[r2SCAN+rVV10] SnSb7 (space group Pm): NN Sb–Sb separation = 2.87 Å, nearest-neighbour Sn–Sb distance = 2.90 Å
[r2SCAN meta-GGA] monoclinic Sr2SnF8 (space group No. 12): elastic modulus c46 = 9.8 GPa
[r2SCAN meta-GGA] trigonal Sr2ZnMnO2S2 (space group No. 156): ab-plane effective electron mass = 0.24 m_e, electron mass parallel to the c-axis = 0.83 m_e
[r2SCAN meta-GGA] Ti6Ga2N (space group P4/mmm): zz component of the Ga electric-field-gradient tensor in its principal axis system = -0.03 ×10²¹ V/m², zz component of the N electric-field-gradient tensor in its principal axis system = 0.61 ×10²¹ V/m², N-site field-gradient asymmetry parameter = 0.00, absolute value of eQV_zz/h at the nitrogen nucleus = 0.299 MHz, highest ν_NQR(N) = 0.224 MHz
[r2SCAN+rVV10] triclinic CsHS6 (space group No. 2): formation energy = -0.38 eV atom⁻¹
[r2SCAN+rVV10 shifted to the HSE06 gap] trigonal WMo3Te6Se2 (space group No. 156): refractive index for 589 nm light polarised normal to the c axis = 5.01, c-axis refractive index at 589 nm = 4.05
[r2SCAN+rVV10] CrSnTe3 (space group P21/m): average QTAIM atomic volume of Cr = 12.6 Å3, average QTAIM atomic volume of Sn = 23.4 Å3, average QTAIM atomic volume of Te = 36.4 Å3
[HSE06 hybrid DFT] cubic Ba2NiWO6 (barium nickel tungstate) (space group No. 225): theoretical smallest valence-to-conduction band separation at the same k-point = 4.64 eV, bandgap calculated with spin–orbit coupling (SOC) = 4.46 eV; vs measured: band gap = 3.2 eV (powder, UV-visible diffuse reflectance)
[r2SCAN meta-GGA] Cd3O2S (space group Cc): elastic modulus c46 = -10.2 GPa
[HSE06 hybrid DFT] monoclinic SrCoAs2O7 (space group No. 14): theoretical energy band gap = 4.22 eV
[r2SCAN meta-GGA] tetragonal Nb4CoP (space group No. 124): optical absorption per unit volume of a small spherical particle in water between 400 and 700 nm = 9.9 μm²/μm³, optical absorption per unit volume of a small spherical particle in water between 700 and 1350 nm = 3.2 μm²/μm³
[r2SCAN meta-GGA] hexagonal Sc3NiRh2Sn3 (space group No. 189): Sc 3d partial density of states at the Fermi level per eV per Sc atom = 0.31, Ni 3d partial density of states at the Fermi level per eV per Ni atom = 0.15, Rh 4d partial density of states at the Fermi level per eV per Rh atom = 0.29, Sn 5s partial density of states at the Fermi level per eV per Sn atom = 0.013, Sn 5p partial density of states at the Fermi level per eV per Sn atom = 0.17
[r2SCAN meta-GGA] tetragonal Ba4CaTi5O15 (space group No. 123): energy separation ΔE to the next valence band = 0.00 eV
[r2SCAN+rVV10] orthorhombic C14H16O2Pd (space group No. 20): energy separation ΔE to the next valence band = 0.00 eV
[r2SCAN meta-GGA] tetragonal Cu2TiSn (space group No. 123): elastic modulus c11 = 185 GPa, elastic modulus c12 = 101 GPa, elastic modulus c13 = 95.4 GPa, elastic modulus c33 = 165 GPa, elastic modulus c44 = 68.2 GPa, elastic modulus c66 = 85.2 GPa
[r2SCAN shifted to the HSE06 gap] hexagonal Dy2OSeF2 (space group No. 176) (remark: 4f levels left out): E_onset (direct absorption, α = 1/μm) = 4.15 eV, theoretical absorption onset relative to the band gap = 0.30 eV, E_onset (direct absorption, α = 10/μm) = 4.33 eV, absorption coefficient at 589 nm from direct transitions = 0.00 per μm, limiting efficiency of a 0.5-micrometre-thick solar cell based on the direct absorption spectrum = 0.0 %